DFT results

When NaH2Sb3O9 [P-1] is calculated with r²SCAN, the volume is 13 Å³/atom.
When InTe-II (under 0.5 GPa pressure) is calculated with PET-OMat-S (machine-learned potential), the volume is 31 Å³/atom. Experimentally, InTe (Fm-3m) at ambient pressure has a volume of 29.22 Å³/atom (diffraction).
We ran r²SCAN on hexagonal WTaSi2 [No. 187] and found that its volume is 15 Å³/atom.
When orthorhombic TiWVN3 [No. 44] is calculated with r²SCAN, the volume is 10 Å³/atom.
When tetragonal NbWO5 [No. 107] is calculated with SevenNet-l3i5 (machine-learned potential), the volume is 19 Å³/atom.
We ran LDA on tetragonal ordered Hf0.5Zr0.5N [No. 123] (-3% (001) biaxial strain) and found that its volume is 11 Å³/atom.
We ran rigid-ion Morse (force field) on cubic SrTiO3 (under 12 GPa pressure) and found that its volume is 11 Å³/atom. In experiments on SrTiO3 (Pm-3m) at ambient pressure, the volume is 11.91 Å³/atom (diffraction).
We ran PET-MAD-S 1.6 (machine-learned potential) on Hf3TiN4 [R-3m] (+0.8% biaxial strain in the (10-10) plane) and found that its volume is 11 Å³/atom.
We ran PBE on rhombohedral La2ZnSnO6 [No. 148] and found that its volume is 13 Å³/atom.
We ran PBE on trigonal ordered Bi2Se0.75S0.25 [No. 156] (+2.4% strain applied along the [0001] axis) and found that its volume is 32 Å³/atom.
When triclinic CsTlAs2F12 [No. 2] (-2.4% (001) biaxial strain) is calculated with PET-MAD-S 1.6 (machine-learned potential), the volume is 16 Å³/atom.
We ran GFN1-xTB (tight binding) on monoclinic ordered Si2.5Ge0.5N4 [No. 9] (-1.6% strain applied along the [100] axis) and found that its volume is 12 Å³/atom.
When monoclinic Hf4PtMg [No. 12] is calculated with PBEsol, the volume is 20 Å³/atom.
We ran PBE on AlGaZnO4 [R3m] and found that its volume is 11 Å³/atom.
When hexagonal AgAl4 [No. 187] is calculated with EAM (force field) (remark: doubtful: it relaxed to a cell whose proportions differ from the given one's by over 8%), the volume is 17 Å³/atom.
We ran PBE+D3(BJ) on trigonal ordered AlSe0.75S0.25 [No. 156] and found that its volume is 24 Å³/atom.